{"formula": "N2ScY (110) surface", "sg": "#123", "case": "thickness t = 4.7 Å", "xc": "DFT (PBE)", "surface energy γ [J/m^2]": 0.90}
{"formula": "Si2TaTi", "sg": "#166", "xc": "DFT (PBEsol)", "density of states N(E) averaged over approximately EF ± 0.2 eV [states/eV per atom]": 0.604, "mean magnitude of the group velocity on the Fermi surface [10⁵ m/s]": 4.055}
{"formula": "AlInS3", "sg": "#155", "xc": "DFT (PBEsol)", "direction-averaged hole mass mh (harmonic mean) [m_e]": 0.654}
{"formula": "SiTe2 (silicon ditelluride)", "sg": "#122", "case": "(110)-oriented surface, thickness t = 20.0 Å", "xc": "DFT (PBEsol)", "average nearest-neighbor distance [Å]": 2.489, "geometric slab thickness excluding atomic radii [Å]": 19.00, "minimum nearest-neighbour distance [Å]": 2.319}
{"formula": "CdO (cadmium monoxide)", "case": "(110)-oriented slab, about 14 Å thick, with magnesium in place of the outermost cadmium", "xc": "SCAN", "ionisation energy [eV]": 5.36}
{"formula": "LiC", "sg": "Immm", "xc": "HSE06@PBE", "calculated largest energy gap near the Fermi level [eV]": 4.536, "calculated energy gap between occupied and unoccupied states [eV]": 4.536}
{"formula": "LuN (lutetium(III) nitride)", "sg": "#225", "xc": "SevenNet-l3i5 (machine-learned potential)", "V/N [Å^3/atom]": 13.4, "measured": "volume = 13.53 Å³/atom (diffraction)"}
{"formula": "ordered Ga0.6In0.4Sb", "sg": "#160", "xc": "SevenNet-0 (machine-learned potential)", "V/N [Å^3/atom]": 32.6}
{"formula": "HfNi2Si2", "sg": "#139", "xc": "DFT (PBEsol)", "V/N [Å^3/atom]": 13.3}
{"formula": "zinc-blende indium monophosphide (110) surface", "sg": "#216", "case": "thickness t = 8.3 Å", "xc": "DFT-LDA", "conduction band minimum below the vacuum level [eV]": 4.08, "measured": "electron affinity = 4.38 eV (single crystal, (110) face, photoelectric threshold minus gap)"}
{"formula": "HfSSe", "sg": "#156", "case": "two-dimensional (2D) nanosheet, 1 layer thick", "xc": "HSE06@PBE", "calculated Eg^dir [eV]": 2.592}
{"formula": "Si (elemental silicon)", "case": "(001)-oriented slab, about 10 Å thick, with lead in place of the outermost silicon", "xc": "DFT-LDA", "WF [eV]": 3.98}
{"formula": "Mg2SnCdSe4", "sg": "P4/mmm", "case": "Al substituting for Cd, 1 in 4", "xc": "DFT (PBEsol)", "substitution energy E_sub [eV]": -0.12}
{"formula": "MnRh2O4", "sg": "Fd-3m", "case": "neutral Mn vacancy, 28-atom cell", "xc": "r2SCAN meta-GGA", "average outward breathing displacement of the defect's nearest neighbours [Å]": 0.148, "largest host-atom relaxation distance [Å]": 0.149}
{"formula": "LaPd5", "sg": "#191", "xc": "r²SCAN+SOC", "density of states N(E) averaged over approximately EF ± 0.4 eV [states/eV per atom]": 0.670}
{"formula": "Fe3Sn (110) surface", "sg": "#225", "case": "thickness t = 4.2 Å", "xc": "DFT (PBEsol)", "net spin moment [μB/atom]": 1.79}
{"formula": "face-centered cubic palladium (111) surface", "case": "thickness t = 6.8 Å", "xc": "DFT (PBE)", "WF [eV]": 5.24, "measured": "work function = 5.67 eV ((111) face, from a review of measurements)"}
{"formula": "Sb3AsN4", "case": "sheet", "xc": "HSE06 hybrid DFT", "remark": "doubtful", "conduction band minimum below the vacuum level [eV]": 2.83}
{"formula": "Br2NbSSe", "sg": "#12", "case": "point defect Sb_{S}, site fraction 1/6", "xc": "PBE+D3(BJ)", "unit-cell parameter a [Å]": 6.572, "b-axis lattice constant [Å]": 11.68, "cell parameter along the c axis [Å]": 6.900, "mean nearest-neighbor distance dNN of the dopant site [Å]": 2.532, "relative change in volume per atom [%]": 1.753}
{"formula": "Co2FeAl", "sg": "Fm-3m", "case": "(110) surface, 4.0 Å film", "xc": "DFT (PBEsol)", "density of states N(E) averaged over approximately EF ± 0.2 eV [states/eV per atom]": 1.054, "DOS spin polarization near EF [%]": -49.99, "maximum local spin moment [Bohr magnetons]": 2.600}
{"formula": "TiAlC2", "sg": "R-3m", "case": "(10-10) surface, 5.3 Å film", "xc": "DFT (PBE)", "surface energy γ [J/m^2]": 2.11}
{"formula": "GeSi3O8", "sg": "Cmmm", "case": "B substituting for Si (site 2 of 2), 1 in 6", "xc": "MACE-MPA-0 (machine-learned potential)", "substitution energy E_sub [eV]": 3.84}
{"formula": "Al2Ru", "sg": "#123", "xc": "DFT (PBEsol)", "density of states N(E) averaged over approximately EF ± 0.4 eV [states/eV per atom]": 0.371}
{"formula": "ordered AlP0.5Sb0.5", "sg": "#115", "case": "point defect Si_{Sb}, site fraction 1/8", "xc": "SevenNet-l3i5 (machine-learned potential)", "substitution energy E_sub [eV]": 0.65}